Simulation summary

| compound | symmetry | system | method | remark | result | lab value |
|---|---|---|---|---|---|---|
| hexagonal C2GaGeHf4 | #187 | - | GGA-PBEsol | - | mean atomic volume 16 Å3/atom | - |
| tetragonal Al4RhScSn | #123 | -0.5% equibiaxial strain in (100) | SOGGA | - | calculated bandgap 0.0 eV | - |
| tetragonal SeTe2Zn3 | #119 | - | HSE | - | calculated bandgap 2.1 eV | - |
| Ti2S3 | R-3 | - | r²SCAN | - | mean atomic volume 18 Å3/atom | - |
| orthorhombic Cd2S3SeSn2 | #25 | same cell size and shape as Pb2Cd2S3Se | HSE | - | calculated bandgap 1.1 eV | - |
| orthorhombic RhTa | #62 | - | GGA-PBEsol | - | lowest zone-center optical phonon frequency (negative if imaginary) -47.19 cm⁻¹ | - |
| orthorhombic Ag7Al | #69 | - | DFT-LDA | - | electronic DOS in a window of about ±0.2 eV centered on the Fermi energy 0.288 states/eV per atom | - |
| orthorhombic CoMn2Pd3 | #65 | - | SOGGA | - | net magnetic moment μ 1.7 μ_B/atom | - |
| trigonal C2Hf3ScTe2 | #156 | - | vdW-DF-cx | - | electronic DOS in a window of about ±0.2 eV centered on the Fermi energy 0.312 states/eV per atom | - |
| HfFe4Zr | F-43m | on the lattice of HfFe4Pd | LAK | - | electronic DOS in a window of about ±0.2 eV centered on the Fermi energy 0.512 states/eV per atom; spin polarisation near the Fermi level 13.58 %; maximum local spin moment 2.432 Bohr magnetons | - |
| monoclinic AuCoIn6NiPd | #6 | -1.5% equibiaxial strain in (001) | GGA-PBEsol | - | mean atomic volume 19 Å3/atom | - |
| monoclinic Br6C6 | #14 | (100) plane strained biaxially by +1.5%, remaining dimensions unchanged | r2SCAN+D3(BJ)-ATM+SOC | - | hole effective mass m_h* harmonically averaged over directions 2.440 m₀ | - |
| Y2Ni4AlGe3 | P-4m2 | - | SevenNet-0 (machine-learned potential) | - | elastic stiffness constant C44 35.94 GPa; isotropic Poisson ratio (VRH) 0.380; longitudinal wave speed c_L in a polycrystal 4.774 km s⁻¹; transverse acoustic velocity v_T in polycrystalline form 2.103 km s⁻¹; Debye characteristic temperature from elastic data 280.4 K | - |
| Nb4Mo3Ru | Pmmm | +2% biaxial strain in the (001) plane | r²SCAN | - | mean atomic volume 17 Å3/atom | - |
| cubic silicon(IV) bromide | #217 | pressure: 2 GPa | PBEsol+D3(BJ) | - | hole effective mass m_h* harmonically averaged over directions 1.135 m₀ | - |
| monoclinic MnPtSe4 | #12 | - | GGA-PBEsol | - | maximum local spin moment 2.968 Bohr magnetons | - |
| rhombohedral BaO8Se2Tl2 | #166 | - | DFT-LDA | doubtful | hole effective mass m_h* harmonically averaged over directions 2.522 m₀ | - |
| hexagonal Co4GaN2Zn | #187 | - | MS0 | doubtful: it includes the strain energy of another functional's geometry | formation enthalpy 0.0 eV per atom | - |
| Al2BAs3 | Imm2 | +2.25% shear strain between [001] and [100] | GGA-PBEsol | doubtful | static dielectric constant ε_0 12 | - |
| monoclinic N2Se2Sr5 | #12 | -3% equibiaxial strain in (001) | HSE | - | calculated bandgap 1.6 eV | - |
| hcp nickel | #194 | ε_[0001] = -1.5%, uniaxial | r2SCAN-L | - | mean atomic volume 11 Å3/atom | unstrained Ni (Fm-3m): volume = 10.94 Å³/atom (diffraction) |
| rhombohedral Ag2GaPtSc4 | #166 | - | PET-OMat-S (machine-learned potential) | - | elastic stiffness constant C44 31.46 GPa; isotropic Poisson ratio (VRH) 0.330; longitudinal wave speed c_L in a polycrystal 4.409 km s⁻¹; transverse acoustic velocity v_T in polycrystalline form 2.221 km s⁻¹; Debye characteristic temperature from elastic data 276.3 K | - |
| MgZnGa | I4mm | - | HSE | - | electronic DOS in a window of about ±0.2 eV centered on the Fermi energy 0.298 states/eV per atom | - |
| In2O3 | Cmc21 | +3% biaxial strain in the (001) plane | r2SCAN+rVV10 | doubtful | hole effective mass m_h* harmonically averaged over directions 2.158 m₀ | - |